First-principles data

Crystal  Symmetry  System  Method  Remark  Result  lab value
TaCo₂Ni  I4̄m2  +4.5% shear strain between [100] and [001]  r2SCAN  -  D(E) averaged from about 0.2 eV below to about 0.2 eV above E_F 0.506 states/eV per atom; mean Fermi velocity ⟨v_F⟩ 3.742 10⁵ m/s; spin polarization near the Fermi level -34.51 %; largest atomic spin magnetic moment 1.419 μ_B; strain energy 11.37 meV atom⁻¹; shear component of the stress tensor 6.649 GPa  -
ordered CdSe₀.₅Te₀.₅  P3m1  -  LDA  -  C44 12.54 GPa; Poisson's ratio ν_H in the Hill approximation 0.363; longitudinal sound speed in the polycrystalline material 3.434 km/s; transverse sound velocity v_t of the polycrystalline aggregate 1.592 km/s; Debye temperature Θ_D from the average sound velocity 170.9 K  -
Na₅AgAs₂  R3̄m  -  HSE06  -  calculated lowest direct band-gap energy E_dir 1.145 eV; hole effective mass (harmonic mean over directions) 0.500 mₑ  -
orthorhombic dinickel silicide  -  -  r2SCAN+rVV10  -  mean atomic volume 10.6 Å3/atom  volume 10.92 Å³/atom (diffraction)
CaZrNb₂O₈  I4̄m2  +3% shear strain between [110] and [001]  HSE06  -  average nearest-neighbor distance 1.895 Å; shortest center-to-vertex distance in the Zr coordination polyhedron 2.159 Å; longest Zr bond length in the first coordination shell 2.456 Å  -
TiSnPtSe₆  P3m1  -  r2SCAN+D3(BJ)  -  cell parameter a 3.706 Å; unit-cell edge length c 17.59 Å; volumetric mass density 6.631 g cm⁻³; average nearest-neighbor distance 2.591 Å; shortest center-to-vertex distance in the Ti coordination polyhedron 2.585 Å; longest Ti bond length in the first coordination shell 2.587 Å  -
PtNiF₂  R3̄m  +3.6% biaxial strain in the (0001) plane  LDA  -  D(E) averaged from about 0.2 eV below to about 0.2 eV above E_F 1.012 states/eV per atom; mean Fermi velocity ⟨v_F⟩ 2.048 10⁵ m/s; spin polarization near the Fermi level 11.76 %; largest atomic spin magnetic moment 1.579 μ_B  -
AsOF  P2₁/c  -  vdW-DF3-opt2  -  calculated lowest direct band-gap energy E_dir 3.751 eV  -
PtRu₅Al₆  Cmmm  on the lattice of PtNi5Al6  PBEsol  -  D(E) averaged from about 0.4 eV below to about 0.4 eV above E_F 0.510 states/eV per atom  -
tetragonal perovskite strontium stannate  -  -  r2SCAN0  -  calculated E_gap 4.75 eV  SrSnO3 (Pnma): band gap 4.0 eV (approximate value)
Y₂NiCd  P2₁/m  -  r2SCAN  -  mean atomic volume 23.3 Å3/atom  -
Ba6IrO  P-31m  -  r2SCAN  -  C33 45.10 GPa; C44 2.40 GPa; Poisson's ratio ν_H in the Hill approximation 0.338; longitudinal sound speed in the polycrystalline material 2.033 km/s; transverse sound velocity v_t of the polycrystalline aggregate 1.007 km/s; Debye temperature Θ_D from the average sound velocity 92.37 K  -
RbLi3In4H4  Pm  -  PBEsol  -  volumetric mass density 3.411 g cm⁻³; average nearest-neighbor distance 2.017 Å; cell parameter a 7.303 Å; unit-cell edge length b 4.863 Å; unit-cell edge length c 7.957 Å; lattice angle β of the conventional cell 101.1 degrees  -
HfTaO₄  P4̄2₁m  -  mBEEF  -  mean atomic volume 12.0 Å3/atom  -
ordered ZnSn₀.₅Si₀.₅As₂  I4̄  -  WC  -  formation enthalpy -0.11 eV per atom  -
Sr₃Ta₂TiO₉  P3̄m1  -0.8% uniaxial strain along [11-20]  r2SCAN  -  avg. transverse strain ε_T 0.236 %  -
CH₄N₂Se  Pmc2₁  +3.6% shear strain between [100] and [001]  rVV10  doubtful  hole effective mass (harmonic mean over directions) 1.044 mₑ  -
HfNi4S4  I-42m  -0.5% biaxial strain in the (110) plane  BLYP  -  D(E) averaged from about 0.2 eV below to about 0.2 eV above E_F 0.862 states/eV per atom  -
Nb₃MoAl₂C₂  P3m1  -  vdW-DF-cx  -  D(E) averaged from about 0.2 eV below to about 0.2 eV above E_F 0.392 states/eV per atom  -
Fe3Ni5  R-3m  -  r2SCAN  -  magnetization M 1.50 μB/atom  -
VW₂Si₆  Immm  -  PBEsol  -  mean atomic volume 13.2 Å3/atom  -
Na2MnTeO6  R3  spins alternating (10-10) planes  r2SCAN  -  mean atomic volume 11.9 Å3/atom  -
sodium tetrahydroborate  Cmcm  -  r2SCAN  -  mean atomic volume 9.6 Å3/atom  -
Ba₄AgAuO₆  Cmcm  at 10 GPa  r2SCAN  -  cell parameter a 13.08 Å; unit-cell edge length b 5.569 Å; unit-cell edge length c 10.89 Å; volumetric mass density 7.960 g cm⁻³; average nearest-neighbor distance 2.209 Å; shortest center-to-vertex distance in the O coordination polyhedron 1.989 Å  Ba4AgAuO6 (Cmcm): a = 13.275, b = 5.782, c = 11.396 Å (diffraction, on the paper's own axes)
Hf2ZrN2  R3m  -  LDA  -  D(E) averaged from about 0.2 eV below to about 0.2 eV above E_F 0.458 states/eV per atom  -
CsRbMnCl4Br2  I-4m2  -  HSE06  -  formation enthalpy -1.45 eV per atom  -
SrRh₂SiGe  P4/nmm  -  HSE06  -  mean atomic volume 17.9 Å3/atom  -
Pb₃ZrTi₂O₉  Cmmm  at 6 GPa  vdW-DF3-opt1  -  hole effective mass (harmonic mean over directions) 0.449 mₑ  -
LiBaPb₃B₃N₆  R3̄m  -  HSE06  -  mean atomic volume 15.5 Å3/atom  -
CuZnS₂O₈  C2/m  +1.5% biaxial strain in the (001) plane  HISS  -  largest atomic spin magnetic moment 0.847 μ_B  -
PrLi₂In  Fm3̄m  -  r2SCAN  -  calculated E_gap 0.00 eV  -
CaAuAs  P-6m2  -  PET-OMAD-S (machine-learned potential)  without LO-TO splitting  highest Γ-point phonon frequency 195 cm⁻¹  -